Formula, Symmetry, System, Theory, Result, experimental value
Rb2Ga2B2P4O16(OH)2, P1, -, r²SCAN, self-trapped hole (STH) level above Ev 2.55 eV; hole self-trapping energy 0.997 eV, -
m-Co4Al13, C2/m, -, r²SCAN, average volume per atom 14.0 Å3/atom, Co4Al13 (Pmn21): volume 14.27 Å³/atom (diffraction)
CuTa2S4, Pmc2_1, -, r²SCAN, bulk modulus K 96 GPa, -
VSe2I2, C2/m, -, r²SCAN+D4, site magnetic moment (max.) 1.32 μB; saturation magnetic polarisation Js 0.00 T; magnetic energy difference ΔE = E_other − EFM (lowest-energy other order) -42 meV per magnetic atom, -
D03 Ta3W, Fm-3m, -, r²SCAN+rVV10, G 77 GPa; modulus of elasticity 209 GPa, -
Ag2ZnSiSe4, Pc, (010) surface, r²SCAN+rVV10, valence band maximum below the vacuum level 5.86 eV, -
Dy2Sn2O7, Fd-3m, "ion: O, by: vacancy, directions: 1", a learned potential (on structures that it relaxed and DFT didn't), O vacancy migration barrier along the lowest-energy path (machine-learning potential) 0.87 eV, -
ScGaO3, P6_3cm, -, "an optimally tuned hybrid (PBE-based, with a spin-orbit correction)", theoretical band gap indirectness (E_dir − Eg) from the optimally tuned hybrid 0.12 eV, -